r2SCAN+rVV10 predicts that the calcium magnesium selenide Ca3MgSe4 (Cmmm) has a bulk modulus of 57 GPa.
r²SCAN predicts that ZnAl2GeP4 (I-4) has a volume of 20 Å³/atom.
the RPA on formation and cohesion (on r2SCAN's orbitals) predicts that ScMnCo intermetallic (Imma) (remark: from α-Mn and ferromagnetic hcp Co) has a formation energy by the RPA of -0.18 eV per atom.
HSE06 gives chalcopyrite InAlAs2 a formation energy of -0.5 eV/atom.
r2SCAN, against HSE06's band edges gives Al-site Be (BeAl) in Na2Ag2GaAl3O8 (P1) a defect's acceptor level, above the valence-band top of 1.52 eV and a defect's deepest level, from the nearer band edge of 1.52 eV.
r²SCAN predicts that NaLaSiO4 (P21/c) (ISPIN = 1) has a calculated least direct gap of 5.43 eV.
HSE06 with spin-orbit coupling where it matters, averaged at 300 K, over all directions gives Ga3AlN4 (P21/m) (carriers: holes) a mean hole mass in HSE06 of 0.77 mₑ.
r2SCAN+rVV10 gives Sb4Te3 (R-3m) a formation energy of -0.1 eV/atom.
the study of doping limits (r2SCAN, against HSE06's band edges) gives PZT 75/25 (Pb4Zr3TiO12) (Pm) a n-type doping limit below the conduction-band bottom of 1.14 eV.
HSE06 predicts that the bismuth indium selenide BiInSe3 (R3m) has a calculated band gap of 1.2 eV. Experiment gives BiInSe3 (alloy, R-3m) a band gap of 0.85 eV (film, optical).
r²SCAN gives CoNiSn3 intermetallic (P3m1) a density of 8.75 g/cm³, an energy above competing phases of 203 meV/atom, a cohesive energy of 3.68 eV/atom and a states at Fermi level of 0.78 per eV per atom.
r²SCAN gives bcc elemental chromium a largest atomic moment of 2.51 μB, a magnetisation of 0.00 T, a size of the spin polarisation at Fermi level of 0.00 % and a lead of parallel spins over the best other order of -260.3 meV per magnetic atom. Experimentally, it has an ordered moment of 0.59 μB (bcc, spin-density-wave antiferromagnet, for Cr).